Simulation summary

trigonal SnCuLaH (P-3m1); r2SCAN; calculated band gap E_g: 0.00 eV
monoclinic WSrLiN3 (Cc); HSE06; calculated band gap E_g: 3.67 eV
Tl2MgSe2 (P-4m2); DD-r2SCANH with spin-orbit coupling; calculated band gap E_g: 1.30 eV
orthorhombic ordered Mg0.5Zn0.5As2 (F222); r2SCAN; calculated band gap E_g: 1.45 eV
orthorhombic AuNa2Sb (Cmcm); r2SCAN+rVV10; calculated band gap E_g: 0.49 eV
rhombohedral Bi2GeSe4 (R3m); HSE06; calculated band gap E_g: 0.46 eV
tetragonal MgNaP (P4/nmm); DD-RSH-CAM; calculated band gap E_g: 2.79 eV
orthorhombic HfSeCl2 (Immm); HSE06; calculated band gap E_g: 0.74 eV
Sb2BrClF4 (Pm); HSE06; calculated band gap E_g: 5.01 eV
cubic CuRuZr2 (Fm-3m); r2SCAN; calculated band gap E_g: 0.00 eV
trigonal ZnThAs2 (P3m1); HSE06; calculated band gap E_g: 1.33 eV
cubic VLi3S4 (P-43m); HSE06; calculated band gap E_g: 2.98 eV
monoclinic NbO3CN (Pc); rev-vdW-DF2; calculated band gap E_g: 2.19 eV
monoclinic Be2Li3I7 (C2/m); HSE06; calculated band gap E_g: 4.63 eV
orthorhombic CdPtSi (Pnma); r2SCAN; calculated band gap E_g: 0.00 eV
rhombohedral SnCaN2 (R-3m); HSE06; calculated band gap E_g: 2.88 eV [experimental value: band gap = 2.3 eV (UV-vis diffuse reflectance)]
rhombohedral Ba3GeO (R-3c); HSE06; calculated band gap E_g: 0.42 eV [experimental value: Ba3GeO (orthorhombic inverse perovskite, Pnma): band gap = 0.58 eV (ceramic, 300 K, diffuse reflectance)]
monoclinic Ti8Nd8O19Se9 (Pm); HSE06 (remark: 4f levels left out); calculated band gap E_g: 1.40 eV
RbTaOCl4 (Pmn21); HSE06; calculated band gap E_g: 4.11 eV
NaInS2 (R-3m); HSE06+D3; calculated band gap E_g: 2.88 eV [experimental value: band gap = 2.3 eV]
hexagonal Ga2CaP2 (P6_3/mmc); r2SCAN; calculated band gap E_g: 0.46 eV
cubic Ga5Sc3O12 (Ia-3d); r2SCAN; calculated band gap E_g: 4.23 eV
rhombohedral Ba4N2BrF (R-3m); HSE06; calculated band gap E_g: 1.88 eV
triclinic HgMgPO4 (P-1); HSE06; calculated band gap E_g: 4.10 eV
Cs2LiAsO4 (Cmc21); G0W0 with spin-orbit coupling; calculated band gap E_g: 7.28 eV
hexagonal AuYAs (P6_3/mmc); HSE06; calculated band gap E_g: 0.00 eV
orthorhombic Nb2B (Cmcm); B3LYP; calculated band gap E_g: 0.00 eV
CsSrI3 (Pm-3m); HSE06; calculated band gap E_g: 4.61 eV
monoclinic SnCs2P2 (C2/c); DD-r2SCANH with spin-orbit coupling; calculated band gap E_g: 2.60 eV
cubic InMgSc2 (Fm-3m); r2SCAN; calculated band gap E_g: 0.00 eV
LaBiO2Te (I4mm); r2SCAN+rVV10; calculated band gap E_g: 1.22 eV
monoclinic PbRb2GeBr6 (P2_1); r2SCAN; calculated band gap E_g: 2.78 eV